Calculated properties

At the PBE level, ordered Hf0.4Ti0.6N (C2/m) (uniaxial strain ε = +2.25% along [001]) shows an average volume per atom of 11 Å3/atom.
According to PBEsol, Cu2PdSn (Fm-3m) has an average volume per atom of 14 Å3/atom.
According to r2SCAN, ordered V5Sn1.5Si1.5 (P-62m) ((10-10)-plane biaxial strain: -1.2%) has an average volume per atom of 15 Å3/atom.
According to PBE, RhAuPb4 (I422) has an average volume per atom of 25 Å3/atom.
According to MACE-MPA-0 (machine-learned potential), orthorhombic LaInO3 (Pnma) (-0.75% uniaxial strain along [010]) has an average volume per atom of 14 Å3/atom. Experiment gives unstrained LaInO3 (Pnma) a volume of 13.97 Å³/atom (295 K, diffraction).
At the LDA level, alpha-PbO2-type SnO2 (Pbcn) shows an average volume per atom of 12 Å3/atom. Experimentally, SnO2 (P42/mnm) has a volume of 11.92 Å³/atom (diffraction).
According to PBEsol, hcp Pt (P63/mmc) has an average volume per atom of 15 Å3/atom. Experimentally, Pt (Fm-3m) has a volume of 15.09 Å³/atom (diffraction).
According to EAM (force field), L12 PdAu3 (Pm-3m) (uniaxial strain ε = +1.5% along [001]) has an average volume per atom of 16 Å3/atom.